When AgIn in Pm (+1.6% biaxial strain in the (001) plane) is calculated with DFT (PBEsol), the atomic volume is 20.2 Å³ per atom.
We ran DFT (PBEsol) on VSnSe4 in P2/m (remark: doubtful: it includes the strain energy of another functional's geometry) and found that its ΔH_f is -0.48 eV atom⁻¹.
We ran DFT (r2SCAN) on anti-CdCl2-type cesium oxide (+2.4% biaxial strain in the (0001) plane, other dimensions held) and found that its ε_s is 11.5.
When HfO2 (P21/c) is measured, a = 5.117, b = 5.175, c = 5.291 Å (on the paper's own axes) and the density is 10.3 g/cm³ (monoclinic, powder). We ran DFT (PBE) on monoclinic HfO2 in P21/c and found that its a is 5.167 angstrom, its b-axis length is 5.218 angstrom, its c lattice constant is 5.343 angstrom, its theoretical density is 9.848 g/cm^3, its avg. NN distance r_NN is 2.094 angstrom and its conventional unit cell angle β is 99.73 °.
We ran PET-MAD-S 1.6 (machine-learned potential) on HZO in P-4m2 (+1.2% biaxial strain in the (100) plane) and found that its atomic volume is 11.4 Å³ per atom.
In the lab, MnPd (P4/mmm) shows a volume of 14.84 Å³/atom (diffraction). We ran DFT (PBE) on MnPd in R-3m (remark: not the ground state) and found that its atomic volume is 15.2 Å³ per atom.
We ran DFT (PBE) on NbLi2AsO6 in R3 and found that its a is 5.097 angstrom, its c lattice constant is 14.24 angstrom, its theoretical density is 4.317 g/cm^3 and its avg. NN distance r_NN is 1.918 angstrom.
When GaAgK2Cl6 in Fm-3m (-1.5% biaxial strain in the (111) plane) is calculated with WC, the computed minimum direct energy gap is 0.607 eV.